DFT results

When La3Ni2Sn7 [Cmmm, orthorhombic] (uniaxial strain ∥ [010]: -0.8%) is calculated with r2SCAN, the longest La–X distance (X = first-shell neighbor) is 3.634 Å and the strain averaged over the two transverse directions is 0.204 %.

We ran PBEsol on V7Cu [I4/mmm, tetragonal] and found that its elastic stiffness coefficient c33 is 272.2 GPa, its elastic stiffness coefficient c44 is 41.57 GPa, its ν (Hill average) is 0.374, its aggregate compressional wave velocity VP is 6.238 km s⁻¹, its transverse sound velocity vt of the polycrystalline aggregate is 2.794 km s⁻¹ and its θD from the mean sound velocity is 401.5 K.

When Ba2SiO4 [P2_1/m, monoclinic] ((100) biaxial strain, ε∥ = -3.6%, ε⊥ = 0) is calculated with HSE06, the me* is 0.46 mₑ.

We ran r2SCAN on BaAu2SnSeO3 [P1, triclinic] and found that its computed Eg (direct) is 1.215 eV.

We ran r2SCAN on VNbS2Se2 [P-3m1, trigonal] and found that its magnetic moment per atom is 0.20 μ_B/atom.

When TlGeBiI6 [P312] is calculated with PET-OMat-S+D3(BJ) (machine-learned potential), the bulk modulus B0 is 16 GPa.

When η-Mn3N2 (AFM, alternating (110) planes) is calculated with r2SCAN, the magnetic moment per atom is 0.00 μ_B/atom.

We ran SevenNet-0 (machine-learned potential) on YAgSe2 [P-42_1m, tetragonal] (remark: without LO-TO splitting) and found that its top zone-centre optical mode is 177 1/cm.

We ran rVV10 on C2H6Zn [P2_1/c, monoclinic] and found that its atomic volume is 9.6 A^3/atom. Measurements on it find a volume of 10.61 Å³/atom (150 K, diffraction).

When RuCo2NiPtAl5 [Amm2, orthorhombic] is calculated with r2SCAN, the ΔEf is -0.69 eV per atom.

We ran SevenNet-0+D3(BJ) (machine-learned potential) on C11H20N2O3 [P1, triclinic] and found that its atomic volume is 8.1 A^3/atom. In experiments on it, the volume is 8.64 Å³/atom (298 K, diffraction).

When FePd2Ni [P2/m, monoclinic] (pressure: 12 GPa) is calculated with PBEsol, the density of states N(E) averaged over approximately EF ± 0.2 eV is 0.940 states/eV per atom, the ⟨vF⟩ is 3.091 10⁵ m/s, the spin polarisation near the Fermi level is -68.74 % and the largest on-site spin moment is 2.924 Bohr magnetons.

When TiN [P-6m2, hexagonal] (in the MoN lattice) is calculated with MS2, the magnetic moment per atom is 0.38 μ_B/atom.

When Fe3Au8 [C2/m, monoclinic] (AFM, alternating (010) planes) is calculated with HSE06 (remark: doubtful: it includes the strain energy of another functional's geometry), the ΔE relative to the FM-initialized calculation is 52.70 meV per Fe atom.

When WTe2 [Cmce, orthorhombic] (in the MnTe2 lattice) is calculated with r²SCAN+rVV10, the mean NN distance is 2.757 Å and the average nearest-neighbor distance at the 6-coordinate W site is 2.765 Å.

We ran r2SCAN on Hg4SSe2Te [P-4m2] and found that its a-axis length is 4.419 Å, its c-axis length is 12.35 Å, its ρ_calc is 7.710 g/cm^3 and its mean NN distance is 2.671 Å.